Simulation summary

Q: What does HSE06 give for HfSiS [P4/nmm]?
A: The theoretical E_g is 0.00 eV.
Measurements on it find a band gap of 0 eV (PbFCl-type tetragonal, metallic, no gap).

Task: estimate the LDA result for NbW [Pm-3m].
Answer: DOS within ~0.2 eV of E_F 0.543 states/eV per atom, Fermi velocity averaged over the Fermi surface 8.832 10⁵ m/s, Drude plasma energy ħω_p averaged over directions 8.585 eV and directionally averaged resistivity–mean free path product 6.460 10⁻¹⁶ Ω m²

Task: estimate the PBE result for TaTi2C3 [P-3m1].
Answer: DOS within ~0.2 eV of E_F 0.252 states/eV per atom

Q: What does PBEsol give for MgZn2S3 [P3m1]?
A: The mean atomic volume is 20.3 Å^3/atom.

Task: estimate the Stillinger-Weber (force field) result for ZnTe (zinc telluride) [F-43m] (+0.5% biaxial strain in the (001) plane).
Answer: mean atomic volume 28.5 Å^3/atom
Experimentally, unstrained ZnTe (F-43m) has a volume of 28.22 Å³/atom (diffraction).

Q: What does PET-MAD-S 1.6 (machine-learned potential) give for Hf2VCN2 [P3m1]?
A: The compression modulus is 228 GPa.

Task: estimate the PBEsol result for TiAl2Ru3 [P4/mmm].
Answer: heat of formation -0.69 eV atom⁻¹

Q: What does PBEsol give for rock-salt ScAs [Fm-3m]?
A: The compression modulus is 93 GPa.

Q: What does LDA give for LiC [Immm] (at 2 GPa)?
A: The mean atomic volume is 10.4 Å^3/atom.
When LiC (Immm) at ambient pressure is measured, the volume is 11.99 Å³/atom (diffraction).

Q: What does PBEsol give for In3NP2 [P3m1]?
A: The crystal density is 5.312 g cm⁻³, the mean nearest-neighbour distance is 2.353 Å, the lattice constant a is 3.942 Å, the unit-cell parameter c is 9.767 Å and the avg. 1NN shell distance (In site) is 2.410 Å.

Task: estimate the r²SCAN result for SrMg2N2 [P-3m1] (+1.6% biaxial strain in the (0001) plane).
Answer: mean atomic volume 14.7 Å^3/atom

Q: What does PBE+D3 give for hexagonal zinc(II) sulfide (at 2.5 GPa)?
A: The harmonic mean of the directional hole effective masses is 0.442 m0.
In the lab, ZnS (P63mc) at ambient pressure shows a hole mass of 0.49 m_e (in the basal plane, top).

Q: What does SevenNet-0 (machine-learned potential) give for Hf2CP [R3m] (remark: without LO-TO splitting)?
A: The top zone-centre optical mode is 534 1/cm.

Task: estimate the PBE result for AlB2-type scandium diboride (at 6 GPa).
Answer: mean atomic volume 9.7 Å^3/atom
In experiments on ScB2 (P6/mmm) at ambient pressure, the volume is 10.08 Å³/atom (diffraction).

Q: What does r²SCAN give for ε-dititanium nitride?
A: The mean atomic volume is 12.3 Å^3/atom.
In experiments on it, the volume is 12.37 Å³/atom (diffraction).

Q: What does GW (G0W0 from PBE) give for rock-salt LiCl [Fm-3m]?
A: The theoretical E_g is 9.04 eV.
Experiment gives it a band gap of 9.5 eV (approximate, exciton absorption not clearly separated, optical absorption).

Task: estimate the GW (G0W0 from PBE) result for antifluorite dipotassium selenide (at 2 GPa).
Answer: theoretical E_g 4.03 eV

Task: estimate the PBE result for wurtzite aluminium nitride [P63mc] (+3% uniaxial strain along [11-20]).
Answer: electron effective mass 0.29 m0

Q: What does LDA give for TaMoC2 [P-6m2]?
A: The mean atomic volume is 10.5 Å^3/atom.

Task: estimate the PBE result for C15 CaPd2.
Answer: heat of formation -0.74 eV atom⁻¹

Q: What does PBEsol give for fluorite cadmium difluoride (+1.6% biaxial strain in the (001) plane)?
A: The theoretical minimum direct band gap is 3.302 eV.
Measurements on unstrained CdF2 (Fm-3m) find a smallest direct gap of 8.7 eV.

Task: estimate the PBEsol result for CaCu2Si2 [I4/mmm].
Answer: mean atomic volume 15.8 Å^3/atom
In experiments on it, the volume is 16.32 Å³/atom (diffraction).

Task: estimate the PBEsol result for TiAg [P4/nmm] (on the lattice of TiCd) (remark: doubtful).
Answer: Fermi velocity averaged over the Fermi surface 2.365 10⁵ m/s

Task: estimate the PBEsol result for InBPSb [R3m] (-1.5% biaxial strain in the (0001) plane).
Answer: mean atomic volume 21.0 Å^3/atom

Task: estimate the TPSS result for YC6 [Pm-3m] (on the lattice of YB6).
Answer: DOS within ~0.2 eV of E_F 0.302 states/eV per atom

Task: estimate the GLLB-SC result for magnesium aluminium oxide spinel.
Answer: electron effective mass 0.43 m0

Q: What does PET-OMAD-S (machine-learned potential) give for BAsO4 [I-4] (on the lattice of BPO4)?
A: The C44 is 63.39 GPa, the Poisson's ratio (Voigt–Reuss–Hill average) is 0.245, the v_L (polycrystal) is 5.837 km/s, the isotropic aggregate V_S is 3.390 km/s and the Debye temperature from elastic wave velocities is 508.1 K.

Task: estimate the LDA result for Al2Cu [P-3m1].
Answer: DOS within ~0.2 eV of E_F 0.267 states/eV per atom and Fermi velocity averaged over the Fermi surface 9.537 10⁵ m/s

Task: estimate the PBEsol result for zinc-blende InP [F-43m].
Answer: electron effective mass 0.04 m0
Experimentally, InP (F-43m) has an electron mass of 0.079 m_e (interband magnetooptic transitions).

Task: estimate the r²SCAN result for hexagonal close-packed yttrium (at 4.5 GPa).
Answer: in-plane ρλ product 14.85 10⁻¹⁶ Ω m² and ρ_0 × λ (∥ c) 5.984 10⁻¹⁶ Ω m²

Q: What does MS2 give for ZnCu2Ge [Fm-3m]?
A: The DOS within ~0.2 eV of E_F is 0.322 states/eV per atom and the Fermi velocity averaged over the Fermi surface is 8.484 10⁵ m/s.

Q: What does PBEsol give for CuAl3 [I4/mmm]?
A: The compression modulus is 101 GPa.